Calculated properties

According to MACE-MPA-0 (machine-learned potential), hexagonal ordered Ta0.5Nb0.5N in P-6m2 (+3.6% uniaxial strain parallel to [1-100]) has an energy relative to the unstrained structure of 22.96 meV atom⁻¹ and a tension-positive uniaxial stress of 18.64 GPa. According to TPSS, monoclinic ordered TiSi0.75Ge0.25 in P2/m has a density of electronic states g(E) within roughly 0.2 eV on either side of the Fermi level of 0.524 states/eV per atom. According to GW (G0W0@PBE), GaAl2As3 in P3m1 (on the lattice of GaAl2P3) has a calculated minimum direct band gap of 2.514 eV. According to SevenNet-l3i5 (machine-learned potential), Hf3Zr3AlPb in R-3 has an elastic tensor component C44 of 38.95 GPa, a Poisson's ratio νH in the Hill approximation of 0.392, a polycrystalline longitudinal elastic wave velocity vl of 3.620 km s⁻¹, a transverse elastic wave velocity in the polycrystal of 1.524 km s⁻¹ and an elastic Debye temperature θD of 184.4 K. According to DFT-LDA, TaMnRuAl in F-43m (-0.5% biaxial strain in the (001) plane) has a magnetic moment per atom of 0.20 μB per atom. At the MEAM (force field) level, wurtzite aluminum nitride (+2.4% biaxial strain parallel to (11-20)) shows an energy relative to the unstrained structure of 12.18 meV atom⁻¹ and a direction-averaged in-plane stress σip (positive for tension) of 7.953 GPa. In the lab, Pd3P (Pnma) shows a = 5.971, b = 7.445, c = 5.166 Å (diffraction, on the paper's own axes). In the lab, unstrained Pd3P (Pnma) shows a density of 10.275 g/cm³ (x-ray). According to r²SCAN, cementite-type Pd3P (+0.8% uniaxial strain parallel to [010]) has a lattice parameter a of 5.968 Å, a cell length b of 7.543 Å, a unit cell dimension c of 5.238 Å, a crystallographic density Dx of 9.867 g/cm^3, an average nearest-neighbour interatomic distance of 2.319 Å and a minimum distance from Pd to its nearest neighbors of 2.308 Å. According to GGA-PBE, orthorhombic In2AlN3 in Cmc21 (pressurized to 5 GPa) has a calculated band gap of 0.63 eV. At the r2SCAN+D3(BJ) level, monoclinic TaPtS4 in P2/m (pressurized to 2 GPa) shows an atomic volume of 18.9 A^3/atom. According to r²SCAN, K4Cd2CS2 in P4/mmm (at 0.5 GPa) has an atomic volume of 26.4 A^3/atom. At the GGA-PBEsol level, rhombohedral ordered Hf0.6Ti0.4N in R-3m (uniaxial strain ∥ [0001]: +2%, transverse dimensions constant) shows an average nearest-neighbour interatomic distance of 2.196 Å, a minimum distance from N to its nearest neighbors of 2.169 Å and a longest N bond length in the first coordination shell of 2.254 Å. At the MS2 level, trigonal Ga6SbAs5 in P3m1 shows a calculated band gap of 0.00 eV.